Calculated properties

| crystal | symmetry | system | theory | remark | result | experimental value |
|---|---|---|---|---|---|---|
| orthorhombic ordered Hf0.5Zr0.5O2 | Cmmm | - | GW (G₀W₀@LDA) | - | theoretical band gap 5.44 eV | - |
| Cd5STe4 | R3m | +1.6% uniaxial strain along [11-20], other dimensions held | PBEsol | doubtful: the gap is so narrow that the bands may be inverted | electron effective mass 0.05 m_e | - |
| Sn3N4 | I-43d | - | PBE | - | lowest optical phonon at the zone centre (negative if imaginary) 76.21 cm⁻¹ | - |
| m-zirconium oxide | - | +1.6% biaxial strain in the (010) plane | PBEsol | doubtful | electron effective mass 2.90 m_e | - |
| trigonal TiSi2C3 | P3m1 | -0.75% biaxial strain in the (0001) plane | LDA | - | volume 10.9 Å³/atom | - |
| CsCl-type thallous iodide | Pm-3m | - | r²SCAN | - | volume 38.2 Å³/atom | volume 36.99 Å³/atom (diffraction) |
| trigonal Zr10Al6O | P-31m | -2.4% biaxial strain in the (11-20) plane | PBE | - | strain normal to the (11-20) plane 1.822 % | - |
| rhombohedral La2FeScO6 | R-3 | - | PBE | - | density of states within about 0.2 eV of the Fermi level 0.559 states/eV per atom; spin polarisation near the Fermi level -100 % | - |
| SiGeO4 | Cmmm | -2.25% biaxial strain in the (001) plane, other dimensions held | PBEsol | without LO-TO splitting | highest zone-center phonon 935 cm-1 | - |
| Cu2P2O7 | C2 | on the lattice of Cu2V2O7 | vdW-DF | doubtful: it relaxed to a cell whose proportions differ from the given one's by over 8% | theoretical band gap 0.22 eV | - |
| CuSn2SbBr8 | P4mm | on the lattice of CuSn2SbCl8 | HSE06 | - | theoretical band gap 1.07 eV | - |
| HgZnSSe | R3m | - | HSE06@PBE | - | theoretical band gap 1.21 eV | - |
| hexagonal TiSiC2 | P6_3mc | - | PBE | without LO-TO splitting | highest zone-center phonon 782 cm-1 | - |
| cubic magnesia | Fm-3m | - | r²SCAN | - | shear modulus (Hill average) 138.8 GPa; Young's modulus (Hill average) 328.7 GPa; elastic constant C11 324.5 GPa; elastic constant C12 98.18 GPa; elastic constant C44 159.1 GPa | shear modulus 130.8 GPa (periclase, single crystal, 298 K, Hill average from single-crystal moduli), Young's modulus 315 GPa (ceramic, 298 K, typical value), C11 297.08 GPa (single crystal, 298 K), C12 95 GPa (periclase, single crystal), C44 155 GPa (rocksalt (cubic periclase), single crystal, 300 K, Brillouin light scattering) |
| orthorhombic LiGe3P3 | Pmc2_1 | - | PBE | - | electron effective mass 0.35 m_e | - |
| tetragonal NaCa2Sb3O10 | P4/mmm | - | r²SCAN | - | formation energy -1.93 eV/atom | - |
| cubic TiTaRuCu | F-43m | -1.6% biaxial strain in the (001) plane | PET-OMAD-S (machine-learned potential) | - | energy relative to the unstrained cell -1.120 meV/atom; mean in-plane stress, positive in tension 0.783 GPa | - |
| tetragonal LaIrP | I4_1md | -2.25% biaxial strain in the (110) plane, other dimensions held | PET-OMAD-S (machine-learned potential) | - | energy relative to the unstrained cell 20.42 meV/atom; mean in-plane stress, positive in tension -7.703 GPa | - |
| trigonal Mn2NiS2Se | P3m1 | - | PBEsol | doubtful | formation energy -0.38 eV/atom | - |
| CuAu-type In0.5Ga0.5As | - | at 3 GPa | revTPSS | - | theoretical smallest direct gap 0.242 eV | In0.5Ga0.5As (alloy, F-43m): band gap 0.72 eV (polycrystal, 300 K, direct, n = 5e16 to 2.5e18 cm-3, photoconductivity) |
| cubic MnRu2Si | Fm-3m | on the lattice of MnFe2Si | PBEsol | - | magnetic moment 0.70 μB/atom | - |
| trigonal ordered ZnSe0.5Te0.5 | P3m1 | +3% shear strain between [1-100] and [0001] | PBEsol | without LO-TO splitting | highest zone-center phonon 212 cm-1 | - |
| Sc3Ga2AlN6 | Cm | - | PBE | - | static dielectric constant 13.6 | - |
| trigonal ordered GaTe0.5Se0.5 | P-3m1 | +3.6% biaxial strain in the (0001) plane | PBE+D3(BJ) | - | energy relative to the unstrained cell 17.80 meV/atom; mean in-plane stress, positive in tension 2.846 GPa | - |